First-principles data

With TASK, we obtain for RbScMnCl6 (P312) a net magnetization of 0.6 μB per atom.
With PBEsol, we obtain for Mg2Co3As (R-3m) a net magnetization of 0.3 μB per atom.
With HSE06, we obtain for ZnCoP2O7 (P1) a net magnetization of 0.3 μB per atom.
Calculations on paramontroseite VO₂ (Pnma, no. 62) (+1.8% shear, axes [001] and [100]) with LDA yield a net magnetization of 0.3 μB per atom.
With PBEsol, we obtain for Mn₃ZnTe₄ (R3m, no. 160) (remark: not the ground state) a net magnetization of 1.9 μB per atom.
Calculations on Fe₃VZr₂ (R-3m, no. 166) (at p = 8 GPa) with r²SCAN+rVV10 (remark: doubtful) yield a net magnetization of 0.6 μB per atom.
With TM, we obtain for Ni₇Mn (Fm-3m, no. 225) (biaxially strained by -2.25% in the (001) plane, cell otherwise fixed) a net magnetization of 1.0 μB per atom.
Calculations on GaMn (P2₁3, no. 198) (in the MnSi lattice) with r2SCAN yield a net magnetization of 1.4 μB per atom.
With r2SCAN, we obtain for D03 GaFe₃ (at p = 4 GPa) a net magnetization of 1.9 μB per atom.
With r2SCAN, we obtain for Sn₂NiMn₅N₂ (I4/mmm, no. 139) a net magnetization of 1.7 μB per atom.
With rMS-RPBEl, we obtain for Ni₂Co (Fmmm, no. 69) a net magnetization of 1.0 μB per atom.
With r2SCAN, we obtain for Al₂PtNi (I-4m2, no. 119) (in the NiCuAl₂ lattice) a net magnetization of 0.0 μB per atom.
Calculations on cubic perovskite FeSrO₃ (Pm-3m, no. 221) with M06-SX yield a net magnetization of 0.8 μB per atom. In the lab, FeSrO3 (Pm-3m) shows a saturation moment per atom of 0.7 μB (in a saturating field, 4 K, pulsed-field magnetization along [111]).
Calculations on Fe₂InCu₃S₆ (C2, no. 5) with HSE06 (remark: not the ground state) yield a net magnetization of 0.8 μB per atom.
With r²SCAN+SOC, we obtain for AgEuSeF (P4/nmm, no. 129) (+1% strain applied along the [110] axis) a net magnetization of 1.7 μB per atom.
With LDA (VWN), we obtain for MoLiRb₂F₆ (Fm-3m, no. 225) (in the K₂LiMoF₆ lattice) a net magnetization of 0.3 μB per atom.